Within r2SCAN50, Rb2CN2 (space group C2/m) is found to have a calculated VBM–CBM gap of 6.86 eV.
wurtzite GaAs (space group P63mc) ((11-20) biaxial strain, ε = -1.5%) was studied in SCAN0, where its calculated VBM–CBM gap equals 2.11 eV. Experimentally, GaAs (phase not stated) has a band gap of 1.42 eV (approximate, undoped).
SrPbF6 (space group Fm-3m) (constrained to the SrThF6 lattice) was studied in DD-r2SCANH, where its calculated VBM–CBM gap equals 9.82 eV.
Within AM05, YCuIn (space group P63/mmc) is found to have a calculated VBM–CBM gap of 0.00 eV.
HgGa4P4Se (space group R3m) (on the lattice of HgGa4As4Se) was studied in HSE06, where its calculated VBM–CBM gap equals 1.06 eV.
Within DD-RSH-CAM, Mg2Zn3CdS2Se4 (space group P1) (-4.5% (100) biaxial strain, out-of-plane dimension fixed) is found to have a calculated VBM–CBM gap of 3.73 eV.
tetragonal double perovskite Sr2CaWO6 was studied in HSE06@PBE, where its calculated VBM–CBM gap equals 4.90 eV. Measurements on Sr2CaWO6 (double perovskite, P21/c) find a band gap of 3.51 eV (powder, optical gap quoted from earlier work).
Within HSE03, HfIn2 (space group P4/mmm) is found to have a calculated VBM–CBM gap of 0.00 eV.
Mg3CdS4 (space group P-43m) (-2.25% uniaxial strain along [001], other dimensions held) was studied in LDA, where its calculated VBM–CBM gap equals 2.49 eV.
Within MS2, Na2LaBiTe4 (space group P2/m) is found to have a calculated VBM–CBM gap of 1.37 eV.
Within r2SCAN, AgGa3As2S2 (space group P-4m2) (constrained to the AgGa3As2Se2 lattice) is found to have a calculated VBM–CBM gap of 0.43 eV.
Within LDA, CrAu5 (space group Cmmm) is found to have a calculated VBM–CBM gap of 0.00 eV.